Simulation summary

r2SCAN+rVV10 gives ZnHg2Cl4 [Pnma, orthorhombic] a volume of 29.5 Å3/atom. r2SCAN gives Zr3Hf2Sb3Se [P63/mcm, hexagonal] a volume of 21.2 Å3/atom. r2SCAN predicts that KPO3 [P21/c] has a volume of 15.0 Å3/atom. Experimentally, KPO3 (Pnma) has a volume of 17.11 Å³/atom (diffraction). r2SCAN gives CaPdH2 [P4/mmm] a volume of 12.0 Å3/atom. r2SCAN+rVV10 predicts that LuCuTe2 [P3m1] has a volume of 26.9 Å3/atom. r2SCAN predicts that PdLa3N [Pnma, orthorhombic] has a volume of 24.9 Å3/atom. HSE06+D3 predicts that NaRbTe [P63/mmc, hexagonal] has a volume of 32.4 Å3/atom. r2SCAN predicts that Be7NbO9F [P21] (no spin) has a volume of 8.1 Å3/atom.